First-principles data

| formula | space group | system | functional | remark | result | experiment |
|---|---|---|---|---|---|---|
| SrPb3 | No. 221 | - | PBEsol | - | volume per atom 30 Å³ per atom | SrPb3 (P4/mmm): volume = 30.84 Å³/atom (diffraction) |
| Cs2AuCoF6 | Fm-3m | - | PBEsol | - | mass density 6.624 g/cm3; average nearest-neighbor distance ⟨d_NN⟩ 2.171 Å | - |
| Al8C5 | No. 166 | - | PBE | - | calculated E_gap 0.0 eV | - |
| CdSn5O6 | - | atomically thin sheet, using the MgSn5O6 cell parameters | PBE+D3(BJ)+U | doubtful | electron affinity χ 3.4 eV | - |
| InSe | Pnnm | on the lattice of InS | HSE06@PBE | - | calculated direct gap E_g,dir 1.890 eV | unstrained InSe (layered): smallest direct gap = 1.42 eV (optical) |
| MgZnO2 | No. 156 | -0.5% [1-100] uniaxial strain | RPBE | - | volume per atom 13 Å³ per atom | - |
| ZnSnAs2 | R3m | - | SevenNet-l3i5 (machine-learned potential) | - | compression modulus 49 GPa | - |
| Ga2PSb | No. 160 | under biaxial strain of -1.2% in the (11-20) plane | PBE | - | strain energy E_s 3.042 meV per atom; mean in-plane normal stress in the tension-positive convention -1.532 GPa | - |
| GeSi9 | I-4 | - | HSE06@PBE | - | calculated E_gap 1.2 eV | - |
| BiSbTe3 | No. 156 | +4.5% [11-20] uniaxial strain | MACE-MPA-0+D3(BJ) (machine-learned potential) | - | strain energy E_s 7.093 meV per atom; uniaxial stress (tension positive) 1.521 GPa | - |
| Ge7Si | No. 156 | under biaxial strain of -1% in the (0001) plane | PBE0 | - | calculated direct gap E_g,dir 1.269 eV | - |
| HfZrTi2O8 | No. 35 | -1% [100] uniaxial strain | r²SCAN | - | volume per atom 11 Å³ per atom | - |